DFT results

With r²SCAN, we obtain for the (101̄0) surface of MgPdTeO₆ (P321) an ionization energy of 7.2 eV.

With r²SCAN, we obtain for TlBa₂F₇ (R3̄) a density of 6.01 g/cm³, an energy above competing phases of 38 meV/atom and a cohesive energy of 4.57 eV/atom.

With r²SCAN, we obtain for Pa3Si5Se2 (I4/mmm) a net moment of 0.0 μB/atom.

With optB86b-vdW, we obtain for CuTe (P3̄m1) (non-spin-polarized) an energy of formation of 0.0 eV/atom. In the lab, CuTe (Pmmn) shows a formation enthalpy of -23.6 kJ/mol, or -0.1223 eV/atom (powder, 298 K, emf).

Calculations on La₄CuAl₃O₁₂ (P2₁/c) with r²SCAN yield an energy of formation of -3.3 eV/atom.

With HSE06, we obtain for ScRhTe (F-43m) a calculated band gap of 1.0 eV.

With r2SCAN+rVV10, we obtain for the (310) surface of Hf₃SiO₈ (P4̄3m) a surface energy of 1.9 J/m2.

With RPBE, we obtain for the (010) surface of Tc₃Co (Pmm2) (remark: on the Tc7Co side of (010), next to Tc) a barrier to splitting gaseous N2 in RPBE of 0.37 eV, a barrier to splitting adsorbed N2 in RPBE of 0.73 eV and a transition-state energy for splitting N2 in RPBE of 0.37 eV.